Calculated properties

In experiments on CsSn0.5Ge0.5I3 (alloy, R3m), the band gap is 1.5 eV (film, optical absorption). DFT-PBE predicts that ordered CsSn$_{0.5}$Ge$_{0.5}$I$_3$ in P4/mmm, tetragonal (at 1.5 GPa) has a theoretical band gap of 0.0 eV.
mBJ predicts that Ni$_3$ZnO$_4$ in R$\bar{3}$m, rhombohedral has an electron effective mass of 0.36 m_e.
DFT-PBEsol gives CdPbSeTe in R3m, rhombohedral (at 1.5 GPa) a volume of 27 Å³/atom.
In the lab, unstrained YPO4 (I41/amd) shows a highest zone-centre phonon of 1058 cm⁻¹ (Raman). DFT (LDA) gives xenotime YPO$_4$ (shear strain of +6.75% between the [100] and [001] directions) (remark: without LO-TO splitting) a highest zone-center phonon of 1068 cm-1.
PET-OMAD-S (machine-learned potential) predicts that HfSi$_2$N$_4$ in Cc, monoclinic has a volume of 11 Å³/atom.
As measured, CuSe (P63/mmc) has a volume of 19.31 Å³/atom (diffraction). PBE+D3(BJ) gives klockmannite CuSe in P6$_3$/mmc, hexagonal (input structure in space group P63/mmc) a volume of 20 Å³/atom.
DFT-r2SCAN predicts that MnSr$_2$BaF$_{10}$ in Cmcm, orthorhombic has a magnetic moment of 0.2 μB/atom.
PBE+SOC predicts that CdMnTe2 in P-3m1 has a magnetic moment of 1.2 μB/atom.
DFT-PBEsol gives Ba6SiGeO10 in I-42m (-0.5% biaxial strain in the (110) plane) an electron effective mass of 0.50 m_e.
In experiments on MnS (F-43m) at ambient pressure, the volume is 21.95 Å³/atom (diffraction). DFT-PBE gives MnS in P6$_3$/mmc, hexagonal (at 9 GPa) a volume of 13 Å³/atom.
DFT-PBE predicts that Li2AlBZrO6 in R3m (remark: doubtful) has a density of 2.797 g/cm³, a lattice constant a of 5.488 Å, a lattice constant c of 16.31 Å and a mean distance from the Li site to its first shell of neighbours of 2.740 Å.
rVV10 gives ordered Ge$_{0.5}$Sn$_{0.5}$S$_{1.5}$Se$_{0.5}$ in P3m1, trigonal a bulk modulus of 37 GPa.